Simulation summary

| Compound | Space group | System | Functional | Remark | Magnetic moment per atom [μB per atom] | measured |
|---|---|---|---|---|---|---|
| Ni9Ga2Ge | P-3m1 | - | mBEEF | - | 0.2 | - |
| EuCuSF | P4/nmm | - | PBEsol+U | - | 1.8 | - |
| FePdCu2 | P4mm | uniaxial [100] strain of -1% | PBEsol | - | 0.7 | - |
| FrRhF6 | R-3 | - | BEEF-vdW | - | 0.2 | - |
| R-phase bismuth iron oxide | - | - | PBEsol+SOC | - | 0.0 | BiFeO3 (perovskite): saturation moment per atom = 0.01 μB (in a saturating field, 5 K, weak ferromagnetism of canted antiferromagnet, epitaxial film, SQUID magnetometry) |
| SrCuCl4 | I4/mcm | - | LDA | not the ground state | 0.0 | - |
| VTe4 | C2/c | - | LDA | - | 0.0 | - |
| TiPdCoGa | F-43m | - | r2SCAN+SOC | - | 0.5 | - |
| GeV2S4Se2 | P-3m1 | - | rVV10 | - | 0.2 | - |
| gadolinium orthotantalate (GdTaO4) | P2/c | sheared by +4.5% between the [010] and [100] axes | OFR2 | - | 1.2 | unstrained GdTaO4 (C2/c): saturation moment per atom = 1.147 μB (powder, saturating magnetisation at 2 K and 9 T) |
| BaRhPO6 | P312 | - | HSE06 | - | 0.2 | - |
| LaNiO4 | P-1 | - | r2SCAN | - | 0.2 | - |
| L12 trinickel aluminide | - | under uniaxial strain of +2% in the [001] direction, other dimensions fixed | revTPSS | - | 0.2 | unstrained Ni3Al (L12, Pm-3m): saturation moment per atom = 0.0575 μB |
| W2MnRu | Fm-3m | - | rMS-RPBEl | - | 0.5 | - |
| MnFe3Ag2Al6 | I4mm | - | PBEsol | - | 0.3 | - |
| CsFeF6 | R-3m | - | LDA+U | - | 0.4 | - |